First-principles data

| Crystal | Symmetry | Case | Functional | Remark | Result | observed |
|---|---|---|---|---|---|---|
| V₆ON₅ | I4/mmm, No. 139 | - | SCAN | - | DOS near E_F (about ±0.4 eV) 0.698 states/eV per atom | - |
| WMn₂B₄ | Immm, No. 71 | - | GGA-PBEsol | - | unit-cell edge length a 2.999 Å; lattice parameter b 3.064 Å; unit cell dimension c 12.76 Å; density 9.547 g/cm^3; mean nearest-neighbour (NN) spacing 1.958 Å; minimum first-shell distance around W 2.333 Å | - |
| Sc₅AgSeS₇ | R3m, No. 160 | - | DD-r2SCANH | - | calculated band gap 2.59 eV | - |
| CaYPd2Sn2 | P-3m1 | - | SOGGA | - | DOS near E_F (about ±0.2 eV) 0.430 states/eV per atom | - |
| FeCuSbAsS₆ | R3, No. 146 | - | HSE | - | DOS near E_F (about ±0.2 eV) 0.182 states/eV per atom; spin polarization P close to the Fermi level 55.69 %; maximum local spin moment 0.393 μ_B | - |
| C₁₈H₁₀Cl₂ | P1̄, No. 2 | at 2 GPa | rev-vdW-DF2 | - | calculated min. direct gap 1.071 eV | - |
| Se | C2/c, No. 15 | +1% biaxial strain in the (001) plane | rev-vdW-DF2 | - | m_h* (harmonic average over directions) 0.976 m0; strain energy per atom 0.416 meV/atom; average in-plane stress (tensile positive) 0.287 GPa | unstrained Se (trigonal, P3121): hole mass 1.4 m_e (density-of-states) |
| LaSF | P4/nmm | +1% biaxial strain in the (001) plane | GGA-PBEsol | without LO-TO splitting | highest-frequency Γ mode without LO–TO splitting 334 cm^-1 | - |
| Mg₂Ti₄CN | P3̄m1, No. 164 | - | RPA@r2SCAN | - | ΔH_f -0.69 eV atom⁻¹ | - |
| Zr₃TaPt₄Pd₈ | I4/mmm, No. 139 | - | GGA-PBEsol | - | DOS near E_F (about ±0.4 eV) 0.781 states/eV per atom | - |
| LaSc₃As₄Se₄ | Pm, No. 6 | +1.5% biaxial strain in the (010) plane | M06 | - | calculated band gap 1.08 eV | - |
| In₅BSb₆ | C222, No. 21 | - | GGA-PBEsol | - | ΔH_f 0.07 eV atom⁻¹ | - |
| Ta₂ReS₄Se₂ | P3m1, No. 156 | - | BEEF-vdW | doubtful: the cell isn't fully relaxed | V/N 21.4 Å³/atom | - |
| FePt₆Ni | P4/mmm, No. 123 | +2% biaxial strain in the (001) plane, other dimensions held | PBEsol+SOC | - | net magnetic moment μ 0.60 μB/atom | - |
| Ti₃Co₇ | C2/m, No. 12 | - | r²SCAN | - | unit-cell edge length a 13.06 Å; lattice parameter b 3.603 Å; unit cell dimension c 5.014 Å; density 8.062 g/cm^3; mean nearest-neighbour (NN) spacing 2.444 Å; interaxial angle β in the conventional cell 103.8 ° | - |
| C24H18NPS | P-1 | at 1 GPa | MACE-MPA-0+D3(BJ) (machine-learned potential) | - | V/N 10.0 Å³/atom | C24H18NPS (P-1) at ambient pressure: volume 10.67 Å³/atom (293 K, diffraction) |